Computed values

crystal, symmetry, system, measured, method, result
tetragonal strontium nickel molybdate, -, -, "ordered moment = 1.92 μB (for Ni, 2 K, neutron powder diffraction)", r2SCAN+U, highest magnetic moment on any atom 1.70 μ_B; μ_0M 0.00 T; energy gain of the FM state over the most stable alternative spin configuration -17 meV per magnetic atom
LaMg6Ge2, C2/m, -, -, r2SCAN, crystal density 3.38 g/cm³; energy relative to the most stable decomposition products 104 meV per atom; E_coh per atom 2.71 eV atom⁻¹; D(E_F) 0.33 per eV per atom
SrEr2O4, Pnma, -, -, r2SCAN, ΔH_f -3.70 eV atom⁻¹
Ni2Rh3, C2/m, -, -, r2SCAN, ΔH_f 0.03 eV atom⁻¹
La2Bi4O9, C2, -, -, r2SCAN, calculated band gap 1.98 eV
Sc3CuGa2, P-3m1, -, -, r2SCAN+rVV10, bulk modulus 92 GPa
Tm10S19, P42/n, -, -, r2SCAN+rVV10, shear modulus μ 57 GPa; Young's modulus 143 GPa
La16ZnSi11, P-4, no spin, -, r2SCAN, crystal density 5.30 g/cm³; E_coh per atom 4.84 eV atom⁻¹; D(E_F) 0.619 per eV per atom
orthorhombic antiperovskite Ba3GeO, -, -, "band gap = 0.58 eV (orthorhombic inverse perovskite, ceramic, 300 K, diffuse reflectance)", r2SCAN+rVV10, calculated band gap 0.43 eV
ScF3 (scandium fluoride), P6/mmm, -, -, HSE06, calculated band gap 8.84 eV
FePt15Sc16O56, C2/m, -, -, r2SCAN, ΔH_f -2.17 eV atom⁻¹
Cs2Ag2ZrTe4, C222, -, volume = 35.74 Å³/atom (diffraction), r2SCAN+rVV10, volume per atom 36.2 A^3/atom